Calculated properties

When Sb3Se4 (R-3m) (-3.6% strain applied along the [11-20] axis) is calculated with MN12-SX, the calculated band gap is 0.00 eV.

When Pd2PtC2 (C2) (biaxial ε∥ = -3%, (010) plane) is calculated with MS-B86bl, the calculated band gap is 0.00 eV.

When Pb4Sn3S7 (Imm2) (-4.5% uniaxial strain along [100], other dimensions held) is calculated with r2SCAN, the calculated band gap is 0.00 eV.

When zinc cyanamide (R-3m) is calculated with HSE06, the calculated band gap is 3.40 eV. In experiments on ZnCN2 (I-42d), the band gap is 4.32 eV (indirect gap).

We ran DSH on CdH12TeO9 (R3) and found that its calculated band gap is 7.77 eV.

When InPTe (C2/m) is calculated with HSE06+D3(BJ), the calculated band gap is 0.00 eV.

When Y6FeSb2 (P-62m) is calculated with PBEsol+DMFT, the calculated band gap is 0.00 eV.

We ran HSE06 on In3VO7 (R3m) (+1% biaxial strain in the (0001) plane) and found that its calculated band gap is 4.22 eV.

When Ba2MnP2O8 (C2/m) (biaxial ε∥ = +0.8%, (001) plane) is calculated with HISS, the calculated band gap is 4.56 eV.

We ran TM on TaNbIr6 (P-6m2) (biaxial ε∥ = +1.5%, (0001) plane) and found that its calculated band gap is 0.00 eV.

When InTlF6 (R-3) is calculated with TASK, the calculated band gap is 4.42 eV.

We ran r2SCANh on C44H34N2S6 (P-1) and found that its calculated band gap is 0.37 eV.

We ran HSE06+D3 on Ga8Te5Se3 (Pm) (Pm ordering, 19% unlike pairs) and found that its calculated band gap is 1.24 eV.

When Mg2CdZnS4 (Cm) is calculated with r2SCANh, the calculated band gap is 3.28 eV.

We ran MS1 on Ti4Ni5Ga (P4/mmm) and found that its calculated band gap is 0.00 eV.

We ran PBEsol+SOC on Ga3BP4 (I-42m) (I-42m order) and found that its calculated band gap is 1.10 eV.

We ran HSE06+D3(BJ) on CH3I (P21/c) and found that its calculated band gap is 4.40 eV.

When TiPt3Al5 (Imm2) (+3% strain applied along the [100] axis) is calculated with LDA, the calculated band gap is 0.00 eV.

When lead zirconate (Amm2) is calculated with WC, the calculated band gap is 2.57 eV.

We ran HISS on TaNb2WCo8 (P3m1) and found that its calculated band gap is 0.00 eV.

When C2H2BClF3N (P-1) (P = 1 GPa) is calculated with HSE06+D3(BJ), the calculated band gap is 6.36 eV.

When Ag3BiGa2Se6 (I-4) is calculated with MN15, the calculated band gap is 2.88 eV.

When Ti2PSb (P63/mmc) (-2% uniaxial strain along [11-20]) is calculated with HSE12s, the calculated band gap is 0.00 eV.

We ran evGW@r2SCAN on CrSBr (Pmmn) and found that its calculated band gap is 2.58 eV. In the lab, it shows an optical gap of 1.37 eV (20 K, exciton resonance from polarised reflectance).